DFT results

At the DFT-r2SCAN level, Sn2Ge3 in Imma shows an a of 4.262 Å, a unit-cell edge length b of 4.276 Å, a unit-cell parameter c of 30.33 Å, a calculated density of 5.471 g cm⁻³ and an average distance from each atom to its closest neighbor of 2.572 Å.
According to DFT-r2SCAN, Nb3W in Pm-3n has an a of 5.218 Å, a calculated density of 10.81 g cm⁻³, an average distance from each atom to its closest neighbor of 2.686 Å, a minimum first-shell distance around Nb of 2.609 Å and a first-shell Nb bond distance (max.) of 3.196 Å.
According to r²SCAN+D3(BJ), PtSe2 in R-3m has an a of 3.692 Å, a unit-cell parameter c of 17.17 Å, a calculated density of 8.680 g cm⁻³, an average distance from each atom to its closest neighbor of 2.507 Å, a minimum first-shell distance around Se of 2.507 Å and a first-shell Se bond distance (max.) of 2.507 Å. Measurements on PtSe2 (P-3m1) find a density of 9.53 g/cm³.
At the DFT-r2SCAN level, L12 TiPd3 in Pm-3m shows an a of 3.893 Å, a calculated density of 10.33 g cm⁻³ and an average distance from each atom to its closest neighbor of 2.753 Å. When it is measured, a = 3.82 Å (diffraction).